Computed values

Crystal, Symmetry, Case, Functional, Remark, Result, experiment
S2Si, -, sheet, PBEsol, -, electron affinity (EA) 5.10 eV, -
Ca8Pd6Sr, R-3, -, PET-OMat-S (machine-learned potential), -, volume per atom 27.3 Å3/atom, -
ordered NbW0.8Mo0.2, P4/mmm, "(101) surface plane, 12.6 Å film", SevenNet-0 (machine-learned potential), -, surface energy σ 3.55 J/m^2, -
Nb3Si2, P4/mbm, "(100) surface plane, 16.8 Å film", r²SCAN, -, surface energy σ 2.57 J/m^2, -
MoNbW, -, "(110) film, about 8 Å thick ({10-10} on the underlying hexagonal axes), with Co for the outermost W", HSE06, -, computed bandgap energy 0.00 eV, -
In5P2As2Sb, Cm, -, PBEsol, -, lowest ω_opt(Γ) (< 0 if imaginary) 38.71 1/cm, -
Cd6SSeTe4, P3m1, "neutral Se-on-Te antisite (site 1 of 4), 36-atom cell, from the pure elements", PBEsol, -, E_f -0.39 eV, -
CuTe2Zn, P3m1, "(11-20) surface plane, 6.2 Å film", HSEsol, -, DOS within ~0.2 eV of EF 0.408 states/eV per atom, -
Mn2Pt3Ti, Cmmm, "(010) surface plane, 11.8 Å film", r²SCAN, not the ground state; doubtful, DOS within ~0.2 eV of EF 0.568 states/eV per atom; electron spin polarization in an energy window around EF -35.90 %; highest spin moment of any atom 4.493 Bohr magnetons, -
AuGa3Ge2La3, P-62m, "(10-10) surface plane, 6.3 Å film", PBEsol, -, DOS within ~0.2 eV of EF 0.423 states/eV per atom, -
As4BeMgSn2, I-4, "(100) surface plane, 8.7 Å film", r²SCAN, -, surface energy σ 0.88 J/m^2, -
ordered Ta0.625Nb0.375C, R-3m, "C-site O (site 1 of 4), 12.5% O", rSCAN, -, DOS within ~0.4 eV of EF 0.336 states/eV per atom, -
BiBr6CsLi2, R-3, -, PET-OMat-S+D3(BJ) (machine-learned potential), -, Voigt–Reuss–Hill shear modulus 6.38 GPa; E_VRH 16.49 GPa; elastic tensor component C11 27.67 GPa; elastic tensor component C12 9.40 GPa; elastic tensor component C13 6.68 GPa; elastic tensor component C33 20.05 GPa, -
Au6Ba2MgSi, R-3m, "(10-10) surface plane, 7.8 Å film", HSEsol, doubtful: it includes the strain energy of another functional's geometry, surface energy σ 0.72 J/m^2, -
RuRh2Pt6, C2/m, "(010) surface, 5.8 Å film", r²SCAN, -, surface energy σ 2.32 J/m^2, -
YFe2BSi, I4mm, "(100) surface, 7.4 Å film", HISS, -, total magnetic moment per atom 0.93 μ_B/atom, -
BCd2Cl2CsO3, R32, -, PBEsol, -, incompressibility 24 GPa, -
O6S2Sr, R3, "sheet, 4 layers", rVV10, doubtful, electron affinity (EA) 3.03 eV, -
CrTa12, R-3m, "(10-11) surface plane, 9.2 Å film", PBEsol, -, WF 4.17 eV, -
Cs2VF4, I4/mmm, "(100) surface, 4.2 Å film", HSE06, not the ground state, average nearest-neighbor distance 2.292 Å; film thickness t from the outermost nuclear positions 3.008 Å; shortest interatomic distance 2.018 Å, -
Au5Ti3, P4/mmm, -, PBEsol, -, DOS within ~0.4 eV of EF 0.843 states/eV per atom; electron spin polarization in an energy window around EF 0.59 %; highest spin moment of any atom 0.323 Bohr magnetons, -
ordered ScSe0.5S0.5, P63/mmc, "neutral vacancy on the Se sublattice, 32-atom cell, from the pure elements", MACE-MPA-0 (machine-learned potential), -, E_f 3.86 eV, -
Mo2NbSe8W, Imm2, -, r²SCAN+rVV10, -, lattice parameter a 3.347 Å; b lattice parameter 25.95 Å; c-axis length 5.796 Å, -
BiRhS2, R-3m, "S-site Se, 1 in 14", optPBE-vdW, -, DOS within ~0.4 eV of EF 0.292 states/eV per atom, -
ScPt2Si2, P4/nmm, "Ni substituting for Si (4-fold site), 1 in 16", r²SCAN, -, lattice parameter a 3.949 Å; c-axis length 10.35 Å; mean distance between the dopant and its 4 nearest neighbours 2.487 Å; relative change in volume per atom -0.113 %, -
Sc4Ag2ZnAl, R-3m, "neutral Ag-on-Zn antisite, 32-atom cell, from the pure elements", r²SCAN+SOC, -, E_f 0.19 eV, -
bcc Ta, -, "(311) surface plane, 6.4 Å film", vdW-DF2, -, computed bandgap energy 0.00 eV, "bulk Ta (Im-3m): band gap = 0 eV (a metal, no gap)"
AsBi3Ir4S4, R3, -, mBJ, -, orientationally averaged effective hole mass (harmonic average) 0.472 m_e, -
CaMgO8Te2, P-3m1, -, r²SCAN, -, elastic tensor component C44 9.60 GPa; Hill-averaged Poisson ratio 0.382; longitudinal acoustic velocity (polycrystalline average) 4.947 km s⁻¹; polycrystalline transverse sound velocity 2.160 km s⁻¹; ΘD (elastic) 292.6 K, -
Bi3SbTe4Y8, R-3m, "neutral B interstitial defect, 32-atom cell, from the pure elements", r²SCAN, -, E_f 2.49 eV, -
Ca6PtRh, Amm2, "neutral interstitial Ca, 24-atom cell, from the pure elements", r²SCAN+SOC, doubtful: it includes the strain energy of another functional's geometry, E_f 2.23 eV, -
Al3Y4Zn, P4/mmm, "(110) surface plane, 10.0 Å film", r²SCAN+SOC, -, WF 3.38 eV, -